formula; space group; system; measured; method; remark; result
MnFe5Ni6; P4/mmm; -; -; DFT-LDA; -; "electronic density of states near the Fermi level (within about 0.4 eV) 1.119 states/eV per atom; electron spin polarization in an energy window around E_F -4.35 %; maximum local spin moment 2.404 μ_B"
Ta2SiS; Amm2; -; -; PET-OMat-S (machine-learned potential); without LO-TO splitting; top zone-centre optical mode 467 cm^-1
Hf4ZrTa5Si6; P3; +3.6% biaxial strain in the (0001) plane, other dimensions held; -; DFT (PBEsol); -; "average nearest-neighbor distance ⟨d_NN⟩ 2.706 Å; d_min(Ta–first shell) 2.653 Å; largest Ta–ligand distance in the first coordination shell 2.914 Å"
Bi3TiAl2O9; P4/mmm; at 12 GPa; -; DFT (PBEsol); -; (V − V_0)/V_0 -5.373 %
CdZn2O3; I-4m2; +0.75% biaxial strain in the (001) plane; -; DFT (PBEsol); -; lowest ω_opt(Γ) (< 0 if imaginary) 74.63 cm^-1
Hg2Mg3S4Se; R3m; -1% biaxial strain in the (0001) plane; -; SevenNet-0 (machine-learned potential); -; V/N 25.0 Å³ per atom
LiAg2H6; P321; +3% biaxial strain in the (10-10) plane; -; DFT (PBEsol); -; "unit cell dimension c 4.451 Å; volumetric mass density 4.561 g/cm³; average nearest-neighbor distance ⟨d_NN⟩ 1.828 Å; d_min(H–first shell) 1.800 Å; largest H–ligand distance in the first coordination shell 1.982 Å; strain perpendicular to the (10-10) plane -1.869 %"
HfSn2S6; C2/m; -; -; PBE+D3(BJ); -; "d_min(S–first shell) 2.544 Å; largest S–ligand distance in the first coordination shell 2.608 Å"
SnSiO4; C2; -1.5% biaxial strain in the (100) plane; -; DFT (PBE); -; "strain energy per atom 1.816 meV atom⁻¹; average in-plane stress (tensile positive) -0.767 GPa"
CdSnN2; R3m; -; -; PET-OMAD-S (machine-learned potential); -; heat of formation 0.28 eV per atom
InP; -; -2% biaxial strain in the (001) plane; InP (F-43m): highest zone-centre phonon = 304 cm⁻¹ (at room temperature, by Raman scattering, on a single crystal); Vashishta (force field); without LO-TO splitting; top zone-centre optical mode 334 cm^-1
YGa2InN4; P2/m; -; -; DFT (PBEsol); -; mean distance between the gallium site and the 6 closest atoms 2.178 Å
ZrWS4; P-6m2; -; -; PBE+D3(BJ); -; V/N 19.3 Å³ per atom
4H-Ge; P63/mmc; -; "Ge (Fd-3m): Young's modulus = 130.3 GPa (298 K, quasi-isotropic); Ge (diamond cubic, Fd-3m): shear modulus = 52 GPa (300 K, square root of c44(c11-c12)/2 from single-crystal constants)"; GFN1-xTB (tight binding); -; "shear modulus (VRH average) 31.53 GPa; modulus of elasticity (Hill average) 82.23 GPa; c11 115.1 GPa; c12 52.42 GPa; c13 42.05 GPa; c33 126.8 GPa"
TaSnPt2Te8; P2/m; -; -; rev-vdW-DF2; -; heat of formation -0.22 eV per atom
cubic PbTiO3; -; -; PbTiO3 (tetragonal, P4mm): highest zone-centre phonon = 794 cm⁻¹ (single crystal, A1(LO3) mode, Raman); r2SCAN meta-GGA; without LO-TO splitting; top zone-centre optical mode 483 cm^-1
Ge2Sb2SeTe4; Cm; +1.6% biaxial strain in the (001) plane; -; DFT (PBEsol); -; "strain energy per atom 4.369 meV atom⁻¹; average in-plane stress (tensile positive) 1.554 GPa"
In; Im-3m; -; -; DFT (PBEsol); -; "electronic density of states near the Fermi level (within about 0.2 eV) 0.465 states/eV per atom; mean Fermi velocity ⟨v_F⟩ 14.96 10⁵ m/s; c11 42.98 GPa; c12 45.33 GPa; c44 11.51 GPa"
TiSnS4; P3m1; -; -; DFT (PBEsol); doubtful: it includes the strain energy of another functional's geometry; heat of formation -0.87 eV per atom
rock-salt YbTe; -; -; zone-centre TO phonon = 98 cm⁻¹ (IR); PET-OMat-S (machine-learned potential); without LO-TO splitting; top zone-centre optical mode 146 cm^-1
hexagonal NiTe; -; -1.5% biaxial strain in the (0001) plane, other dimensions held; -; SevenNet-l3i5 (machine-learned potential); -; lowest ω_opt(Γ) (< 0 if imaginary) 43.84 cm^-1
Zn2SnGeO6; R3; +1.5% biaxial strain in the (0001) plane; -; r2SCAN meta-GGA; -; CBM effective mass 0.22 m_0
VO2; I41/amd; -; -; vdW-DF-C09; -; "electronic density of states near the Fermi level (within about 0.2 eV) 0.619 states/eV per atom; electron spin polarization in an energy window around E_F 95.23 %; maximum local spin moment 1.032 μ_B"
Ti2YScO6; P3m1; -; -; SevenNet-0 (machine-learned potential); -; V/N 11.4 Å³ per atom
Zr2S3Te; P3m1; -; -; PET-OMAD-S (machine-learned potential); doubtful: it includes the strain energy of another functional's geometry; heat of formation -1.41 eV per atom
MnSe; P63/mmc; +1.5% biaxial strain in the (10-10) plane, other dimensions held; -; DFT (PBEsol); -; net spin moment 0.00 μB/atom
cubic perovskite KMgF3; Pm-3m; -; -; RPBE; -; CBM effective mass 0.53 m_0
TiSi2GeO8; P-1; -; -; MACE-MPA-0 (machine-learned potential); -; V/N 9.0 Å³ per atom
Sn2Ge2Se3Te3; Cm; on the lattice of Pb2Ge2Se3Te3; -; DFT-LDA; -; "average nearest-neighbor distance ⟨d_NN⟩ 2.765 Å; mean distance between the tin site and the 6 closest atoms 2.919 Å"
WCr3O12; Pm; +1.5% biaxial strain in the (001) plane; -; DFT (PBEsol); -; calculated E_g^dir 1.329 eV
BaPdF4; I4/mcm; -1.5% biaxial strain in the (110) plane; -; DFT (PBE); -; strain perpendicular to the (110) plane 1.480 %
NbZr2TiO8; C222; -; -; r2SCAN meta-GGA; doubtful; "electronic density of states near the Fermi level (within about 0.4 eV) 0.231 states/eV per atom; electron spin polarization in an energy window around E_F 56.51 %; maximum local spin moment 0.535 μ_B"